Calculated properties

We ran r²SCAN on HfVC in Pnma and found that its density of states N(E) averaged over approximately EF ± 0.4 eV is 0.725 states/eV per atom.

When orthorhombic CrSb2 in Pnn2 (uniaxially strained by -3.6% along [010], zero transverse strain) is calculated with PBE, the density of states N(E) averaged over approximately EF ± 0.4 eV is 0.287 states/eV per atom and the largest atomic spin magnetic moment is 2.997 Bohr magnetons. Measurements on unstrained CrSb2 (marcasite, Pnnm) find an ordered moment of 1.94 μB (for Cr, neutron diffraction).